Calculated properties

[MACE-MPA-0 (machine-learned potential)] VW2Mo3C6 (vanadium tungsten molybdenum carbide) (P3m1): mean atomic volume = 10.1 Å³/atom
[MEAM (force field)] wurtzite aluminium nitride (P63mc), -0.8% biaxial strain in the (10-10) plane: mean atomic volume = 10.4 Å³/atom [measured: unstrained AlN (P63mc): volume = 10.43 Å³/atom (diffraction)]